Calculations on orthorhombic MgCd<sub>2</sub>SSe<sub>2</sub> in Imm2 with DFT (PBE) yield a lowest optical phonon at the zone centre (negative if imaginary) of 44.70 cm⁻¹.
Measurements on unstrained SnPSe3 (P21/c) find a band gap of 1.73 eV (single crystal). Calculations on monoclinic SnPSe<sub>3</sub> in P2<sub>1</sub>/c (under uniaxial strain of -2% in the [100] direction) with mBJ yield a calculated smallest direct gap of 1.773 eV.
With DFT (PBEsol), we obtain for Hf3ZrSe8 in Amm2 (-0.5% biaxial strain in the (001) plane) a longest distance from Se to its first shell of neighbours of 3.344 Å and a strain normal to the (001) plane of 0.308 %.
Calculations on TaNbC2 in R-3m with DFT (PBEsol) yield a density of 11.25 g/cm³, a mean distance to the nearest neighbour of 2.219 Å, a lattice constant a of 3.143 Å, a lattice constant c of 15.41 Å and a mean distance from the Nb site to its 6 nearest neighbours of 2.232 Å.
As measured, AuCu (P4/mmm) has a volume of 14.39 Å³/atom (diffraction). With MACE-MPA-0 (machine-learned potential), we obtain for orthorhombic AuCu in Amm2 a volume of 16.1 Å³ per atom.
Calculations on orthorhombic CoNiCu in Fmm2 with r2SCAN meta-GGA yield a net magnetic moment of 0.86 μB per atom.
With PET-OMAD-S (machine-learned potential), we obtain for tetragonal TaSi<sub>5</sub>Ge<sub>6</sub> in P-4m2 a formation energy of 0.23 eV per atom.
With DFT (PBEsol), we obtain for monoclinic Ti<sub>4</sub>Ni<sub>4</sub>GeSi<sub>3</sub> in Pm (pressure: 4 GPa) a calculated band gap of 0.00 eV.
Calculations on tetragonal CrN in I4/mmm (-1.2% (001) biaxial strain) with DFT (PBE) yield a net magnetic moment of 0.00 μB per atom.
Calculations on tetragonal SrAl<sub>2</sub>PbO<sub>6</sub> in I-42m (with the lattice vectors of SrAl<sub>2</sub>TiO<sub>6</sub>) with AM05 (remark: doubtful: the gap is so narrow that the bands may be crossed or inverted) yield a calculated band gap of 0.12 eV.
With DFT (PBEsol), we obtain for Tl in P63/mmc (+1% biaxial strain in the (0001) plane, other dimensions held) (remark: doubtful: the k-mesh, or the interpolation on it, may be too coarse) a lowest optical phonon at the zone centre (negative if imaginary) of 31.50 cm⁻¹.
Calculations on trigonal HfSSe in P3m1 (sheared by +3% between the [0001] and [1-100] axes) with PBE+D3(BJ) yield a mean distance to the nearest neighbour of 2.578 Å, a shortest distance from Hf to its first shell of neighbours of 2.534 Å and a longest distance from Hf to its first shell of neighbours of 2.671 Å.